First-principles data

monoclinic Fe5Co2 in C2/m, No. 12 was studied in MACE-MPA-0 (machine-learned potential), where its softest optical mode frequency at q = 0 (negative if unstable) equals 155.3 cm^-1.
monoclinic ordered Mg0.375Cd0.125Zn0.5O in Pm, No. 6 (+1.5% biaxial strain in the (001) plane) was studied in MACE-MPA-0+D3(BJ) (machine-learned potential), where its strain-induced change in total energy equals 3.087 meV per atom and its mean in-plane stress (negative in compression) equals 2.566 GPa.
tetragonal Ba2TiSnO6 in P4/mmm, No. 123 was studied in DFT-r2SCAN, where its volume per atom equals 13.4 Å³ per atom.
monoclinic HfGe3Si2N8 in Pm, No. 6 was studied in DFT-PBEsol (remark: doubtful: it includes the strain energy of another functional's geometry), where its formation energy from the elements equals -0.62 eV/atom.
PtPdSi in F-43m was studied in DFT-r2SCAN, where its volume per atom equals 15.3 Å³ per atom.
Within DFT-r2SCAN, TiNbGe2 in Cmmm (at 5 GPa) is found to have a volume per atom of 15.9 Å³ per atom.
hexagonal LiC12 in P6/mmm, No. 191 (-1.2% uniaxial strain along [1-100]) was studied in PBE+D3(BJ), where its electronic density of states near the Fermi level (within about 0.4 eV) equals 0.127 states/eV per atom, its strain-induced change in total energy equals 3.906 meV per atom and its applied uniaxial stress (σ > 0 for tension) equals -12.05 GPa.
Y2ScInN4 in C2/m was studied in DFT (LDA), where its volume per atom equals 12.8 Å³ per atom.
tetragonal NiGaAl2 in P4_2/mnm, No. 136 was studied in DFT-PBE, where its theoretical k-mesh bandgap (can be wider than the actual bandgap, values under 0.1 eV given as 0) equals 0.00 eV.
In experiments on InMnO3 (P63cm), the ordered moment is 3.25 μB (for Mn, at 1.5 K, by neutron diffraction, on a powder). Within LDA+U, hexagonal InMnO3 in P6_3/mmc, No. 194 (spins ferromagnetic) is found to have an electronic density of states near the Fermi level (within about 0.2 eV) of 0.076 states/eV per atom, a spin polarization near the Fermi level of 99.99 % and a maximum atom-resolved spin moment of 3.821 μ_B.
Experiment gives AlAs (F-43m) a volume of 22.67 Å³/atom (diffraction). wurtzite AlAs was studied in CHGNet 0.3.0 (machine-learned potential), where its volume per atom equals 23.6 Å³ per atom.
Within DFT-PBE, orthorhombic ScPb2TaO6 in Pmm2, No. 25 (+2% uniaxial strain along [001]) is found to have a strain-induced change in total energy of 0.471 meV per atom and an applied uniaxial stress (σ > 0 for tension) of 0.659 GPa.
Ge3Si3N8 in P-6 (-1% uniaxial strain along [0001]) was studied in DFT-PBE, where its volume per atom equals 11.7 Å³ per atom.
monoclinic ordered Ge0.8125Si0.1875 in Cm, No. 8 was studied in DFT-PBE, where its volume per atom equals 23.2 Å³ per atom.
Ti3CN2 in C2/m was studied in DFT-PBEsol, where its volume per atom equals 9.5 Å³ per atom.
Zn2AsF in R3m (at 5 GPa) was studied in PW91 (remark: doubtful: the gap is so narrow that the bands may be crossed or inverted), where its theoretical min. direct gap equals 0.073 eV.
hexagonal KScSiO4 in P6_3, No. 173 (on the lattice of KAlSiO4) was studied in DFT-r2SCAN, where its mean nearest-neighbour distance equals 1.818 angstrom and its ⟨d⟩ from the Sc site to its 4 NNs equals 1.944 angstrom.
Within MEAM (force field), tetragonal CrFeNi2 in P4mm, No. 99 is found to have a second-order elastic constant C44 of 76.20 GPa, an isotropic Poisson ratio (VRH) of 0.350, a vL (polycrystal) of 5.595 km s⁻¹, a polycrystalline transverse sound velocity of 2.685 km s⁻¹ and a Debye temperature from elastic constants of 398.6 K.
monoclinic ZrWO5 in Pm, No. 6 was studied in DFT-PBEsol (remark: doubtful), where its electron band mass equals 0.64 m_0.
Within GLLB-SC, an atomically thin sheet of VReS4 (-1% biaxial strain in its plane) is found to have a hole effective mass mh* harmonically averaged over directions of 2.576 m_0.
Within DFT-r2SCAN, rhombohedral Li2IrOsO6 in R3, No. 146 is found to have an electronic density of states near the Fermi level (within about 0.2 eV) of 0.430 states/eV per atom.
When unstrained Cu3TaS4 (P-43m) is measured, the optical gap is 2.7 eV (at an unstated temperature, by optical absorption). Within DFT-PBE, sulvanite-type Cu3TaS4 in P-43m, No. 215 (on the lattice of Cu3TaSe4) is found to have a theoretical electronic band gap of 1.82 eV.
Within DFT-PBEsol, trigonal Ti3GeO8 in P3m1, No. 156 (+2% biaxial strain in the (11-20) plane) is found to have a lattice parameter a of 5.897 angstrom, a lattice parameter c of 9.753 angstrom, a ρ_calc of 1.994 g/cm3, a mean nearest-neighbour distance of 1.790 angstrom, a d_min(O–first shell) of 1.764 angstrom and a maximum distance from O to its first-shell neighbors of 1.825 angstrom.
Experimentally, Li2CuO2 (Immm) has an ordered moment of 0.963 μB (orthorhombic Immm, single crystal, for Cu, 2 K, single-crystal neutron diffraction). Within HSEsol, Li2CuO2 in Immm is found to have a maximum atom-resolved spin moment of 0.697 μ_B.
In the lab, unstrained MgSiO3 (Pbca) shows a volume of 10.39 Å³/atom (diffraction). Within DFT-PBEsol, LiNbO3-type MgSiO3 (-2.4% uniaxial strain along [1-100]) is found to have a volume per atom of 8.3 Å³ per atom.
trigonal Au5Pd3Sn8 in P-3m1, No. 164 was studied in DFT-PBE, where its formation energy from the elements equals -0.24 eV/atom.
Within DFT-PBEsol, tetragonal ordered Ga0.25Sc0.5Al0.25N in I4/mmm, No. 139 (at 6 GPa) is found to have a lattice parameter a of 4.284 angstrom, a lattice parameter c of 8.663 angstrom, a ρ_calc of 5.068 g/cm3, a mean nearest-neighbour distance of 2.112 angstrom and a ⟨d⟩ from the Ga site to its 6 NNs of 2.185 angstrom.
Within rVV10, trigonal WZrSe2Te2 in P3m1, No. 156 (on the lattice of WMoSe2Te2) is found to have a theoretical electronic band gap of 0.00 eV.
Pb2GeSiO8 in Cmm2 was studied in DFT-PBEsol, where its softest optical mode frequency at q = 0 (negative if unstable) equals 73.45 cm^-1.
An atomically thin sheet of ScInNb2S4Se4 was studied in DFT-r2SCAN (remark: doubtful), where its E_vac − E_CBM equals 5.63 eV.
rhombohedral InBiFe2O6 in R3, No. 146 was studied in CHGNet 0.3.0 (machine-learned potential), where its volume per atom equals 12.3 Å³ per atom.
Within MACE-MPA-0 (machine-learned potential), In4Al2N3As3 in Pmm2 (-3% biaxial strain in the (001) plane, other dimensions held) (remark: doubtful: it relaxed to a cell whose proportions differ from the given one's by over 8%) is found to have a strain-induced change in total energy of 20.33 meV per atom and a mean in-plane stress (negative in compression) of -5.990 GPa.